compound	symmetry	system	method	remark	result	experimental value
W$_{2}$MoSiGe$_{5}$	C2	-	GGA-PBE	-	energy of formation 0.0 eV per atom	-
C49 titanium disilicide	-	(001) face, 8.9-Å-thick slab	GGA-PBE	-	work function 4.3 eV	TiSi2 (Fddd): work function = 4.1 eV
RuRhGa2	Fm-3m	(110) surface, 4.2 Å film	GGA-PBEsol	-	surface energy 2.1 J/m²	-
Co$_{3}$NiSi$_{8}$	Pm$\bar{3}$m	neutral vacancy on the Co sublattice, relative to the pure elements, supercell of 24 atoms	LAK	doubtful: it includes the strain energy of another functional's geometry	defect formation energy 2.3 eV	-
Ni$_{3}$Al$_{5}$	C2/m	-	r²SCAN	doubtful: it includes the strain energy of another functional's geometry	energy of formation -0.3 eV per atom	-
silicon disulfide (SiS$_{2}$)	Pa$\bar{3}$	(001) face, 11.4-Å-thick slab	revPBE	doubtful: the cells may differ in a second way, such as a distortion that only some of them made, so their differences needn't come from the stated change	electron affinity 3.3 eV	-
SnSi3	Fmm2	(010) surface, 19.3 Å film, hydrogen-capped	GGA-PBEsol	-	ionization potential 4.3 eV	-
β-tin(IV) nitride	P6$_{3}$/m	(0001) face, 5.2-Å-thick slab	GGA-PBE	-	ionization potential 5.6 eV	Sn3N4 (Fd-3m): ionisation energy = 5.9 eV (film)
TaNbN2	Imm2	(100) surface, 10.1 Å film	PET-OMAD-S (machine-learned potential)	-	surface energy 3.3 J/m²	-
HfTaO4	P4/mmm	-	r²SCAN	doubtful	density of states within about 0.4 eV of the Fermi level 0.553 states/eV per atom	-
scandium aluminate (ScAlO$_{3}$)	R3c	(11$\bar{2}$0) face, 7.6-Å-thick slab	GGA-PBE	-	surface energy 1.4 J/m²	-
Pt$_{3}$NiSi$_{4}$	P2$_{1}$/m	Cu incorporated on the Si sublattice (next to 1 Ni, 5 Pt and 2 Si), x_Cu = 6.25%	GGA-PBEsol	-	density of states within about 0.4 eV of the Fermi level 0.242 states/eV per atom	-